Calculated properties

| formula | symmetry | theory | V/N [Å³/atom] | experiment |
|---|---|---|---|---|
| orthorhombic ordered Rb₀.₂₅K₀.₅Li₀.₂₅Ge₀.₅Si₀.₅ | Pnma | DFT-r2SCAN | 30 | - |
| TiTaBi2 | Cm | r2SCAN+rVV10 | 22 | - |
| orthorhombic BaSbTe₃ | P2₁2₁2₁ | HSEsol | 35 | volume 35.51 Å³/atom (diffraction) |
| Co2Pd2GaAs | Amm2 | DFT-r2SCAN | 14 | - |
| BaTi2Te4 | P2/m | optB88-vdW | 33 | - |
| Ca4Zn2NiO2S5 | C2/m | DFT-r2SCAN | 19 | - |
| orthorhombic La₃InO₆ | Cmc2₁ | DFT-r2SCAN | 16 | - |
| tetragonal In₅Ge₃ | I4/mcm | DFT-r2SCAN | 24 | - |